First-principles data

vanadium chromium germanide (V₃Cr₃Ge₂) (R32, #155) by HSE06 (remark: without LO-TO splitting) => maximum zone-center phonon frequency (no LO-TO splitting) 326 cm⁻¹
Au₃PSe₄ (Pmn2₁, #31) by SOGGA11-X => theoretical minimum direct band gap 2.395 eV
FeAgCu₂ intermetallic (I-4m2, #119) by TASK => magnetic moment per atom 0.81 Bohr magnetons per atom
tungsten chloride (WCl₆) (R-3, #148), +2.25% [1-100]/[11-20] shear strain by LDA (remark: doubtful) => electron effective mass 1.48 m0
NdGaO3 (Pnma) by LAK => largest local magnetic moment (spin contribution) 2.731 μB; vs observed: ordered moment = 1.1 μB (for Nd, powder neutron diffraction)
Cs5AuO2Te (P4/mmm), -1.5% uniaxial strain along [001] by revTPSS (remark: doubtful) => directionally averaged hole effective mass (harmonic mean) 1.824 m0
hafnium vanadium telluride (Hf₃VTe₈) (R-3m, #166) by MN15-L (remark: doubtful) => magnetic moment per atom 0.14 Bohr magnetons per atom
niobium oxide (Nb₂O₅) (Pmma, #51), (001) in-plane biaxial strain of +2% by r2SCAN => longest O–neighbour distance in the first coordination sphere 2.113 Å, out-of-plane strain normal to (001) -1.116 %
TiOsFeAl intermetallic (F-43m, #216) by PET-OMat-S (machine-learned potential) => average volume per atom 13.5 A^3/atom
Pd4In3Sn3 (P2/c) by r2SCAN => unit-cell edge length a 5.573 Å, unit-cell edge length b 9.198 Å, c lattice constant 8.009 Å, theoretical density 9.111 g cm⁻³, mean nearest-neighbour distance 2.744 Å, angle β between the conventional lattice vectors a and c 90.29 °
C₁₂H₃₀I₄N₂ (C2/m, #12) by HISS+SOC (remark: doubtful) => electron effective mass 2.59 m0
Mg₂PbSe₂Te (Immm, #71) by B3PW91 => theoretical E_gap 1.50 eV
N₂OSSb₂Th₄ (C222, #21) by HSE06 => theoretical E_gap 0.78 eV
vanadium zinc oxide (V₂ZnO) (Cmcm, #63) by r2SCAN => ΔEf -1.06 eV/atom
TaNi intermetallic (Pm-3m, #221), fixed TaCu cell by HISS => magnetic moment per atom 0.49 Bohr magnetons per atom
lanthanum iron oxide (LaFe₇O₁₂) (Im-3, #204) by MACE-MPA-0 (machine-learned potential) (remark: without LO-TO splitting) => maximum zone-center phonon frequency (no LO-TO splitting) 495 cm⁻¹
AsB₄P₂Sb (Pm, #6), +1.5% [010]/[001] shear strain by TASK => theoretical E_gap 0.53 eV
HgPbSeTe (R3m, #160) by r2SCAN => average volume per atom 37.3 A^3/atom
C₂CuN₃ (Pnma, #62), (001) in-plane biaxial strain of +2% by SevenNet-0 (machine-learned potential) (remark: doubtful: it relaxed to a cell whose proportions differ from the given one's by over 8%) => average volume per atom 17.5 A^3/atom
Hf4PtGa (I422) by r2SCAN => ΔEf -0.62 eV/atom
wolframite-type MoNiO₄ by PBEsol+U+SOC => theoretical E_gap 2.19 eV; vs observed: band gap = 1.7 eV (polycrystal, 295 K, optical reflectance edge)
PtS₆Se₂W₃ (P3m1, #156) by rev-vdW-DF2 => theoretical E_gap 0.00 eV
CsY2TlS4 (P-6m2) by HSE06 => theoretical minimum direct band gap 3.501 eV
Na2AlScTe4 (P2/m) by PBEsol => average volume per atom 27.5 A^3/atom
holmium potassium selenide (HoKSe₂) (R-3m, #166) by r2SCAN => average volume per atom 28.8 A^3/atom
TaNbW₂Co₈ intermetallic (P3m1, #156), uniaxial ε_[1-100] = -4.5%, ε⊥ = 0 by HSE06 => theoretical E_gap 0.00 eV
K2Pd (P6/mmm) by PET-OMAD-S (machine-learned potential) => average volume per atom 28.1 A^3/atom
AsHgP (I2₁2₁2₁, #24) by r2SCAN+rVV10 => density of electronic states g(E) within roughly 0.2 eV on either side of the Fermi level 0.088 states/eV per atom
copper niobium selenide (CuNbSe₃) (C2/m, #12) by HSE06 => theoretical E_gap 0.43 eV
Na₄O₅Te (I4, #79) by PBEsol => average volume per atom 12.9 A^3/atom; vs observed: Na4O5Te (P-1): volume = 11.88 Å³/atom (diffraction)
In6NP4As (P3m1) by r2SCAN => average volume per atom 24.4 A^3/atom
Sc6AlGaO (P42/mmc) by PBEsol => K0 86 GPa